Calculated properties

Calculations on PtCoFe3Mn3 (#25) with DFT-PBEsol (remark: doubtful) yield an a-axis lattice constant of 3.534 Å, a b-axis length of 3.621 Å and a lattice parameter c of 7.044 Å.

With PET-OMAD-S+D3(BJ) (machine-learned potential), we obtain for Al3Ga2InSbP5 (#146) a bulk modulus B0 of 76 GPa.

With DFT-PBEsol, we obtain for neutral In_{Au} in In2AuTi (#123) (32-atom cell, from the pure elements) a ΔEf of 0.61 eV.

Calculations on ordered CdS0.75Se0.25 (#8) with TM yield a strong-absorption edge at α = 10 × 10⁴ cm⁻¹ of 2.702 eV, a power reflection coefficient at 589 nm of 21.10 %, a 589 nm refractive index of 2.664, an imaginary part of the refractive index at 589 nm of 0.284, a 193 nm refractive index of 2.081 and an imaginary part of the refractive index at 193 nm of 1.648. In the lab, CdS0.75Se0.25 (alloy, P63mc) shows a refractive index of 2.32 (film, transmission).

Calculations on a Ga2HgSe2(010) slab (#12) (3.7 Å film) with TM (remark: doubtful: it includes the strain energy of another functional's geometry) yield a specific surface energy of 0.46 J/m^2.

Calculations on a RhCa2(101) slab (#140) (6.9 Å film) with DFT-HSE06 yield a calculated electronic band gap of 0.00 eV.

Calculations on VTiNb2O8 (#65) with DFT-PBEsol yield a wavenumber of the lowest-lying optical phonon at the Brillouin zone centre (negative if imaginary) of 108.4 cm-1.

Calculations on a CuFeZr3(100) slab (#12) (15.7 Å film) with DFT-HSE06 yield a mean density of states in a window of roughly ±0.2 eV centred on EF of 0.614 states/eV per atom.

With HISS, we obtain for Ba_{Sr} in SrH2O2 (#62) (1 in 8) a calculated largest energy gap near the Fermi level of 6.672 eV and a calculated HOMO-LUMO energy gap ΔEHL of 6.672 eV.

Calculations on As substituting for Si in CeMo2CSi2 (P4/mmm) (1 in 8) with DFT-PBEsol yield a substitution energy E_sub of 0.16 eV.

With DFT-PBEsol, we obtain for Sn2GaCr12 (#87) a calculated electronic band gap of 0.00 eV.

Calculations on Ba3MgGe2 (Ibam) with DFT-HSE06 yield a formation energy of -0.52 eV/atom.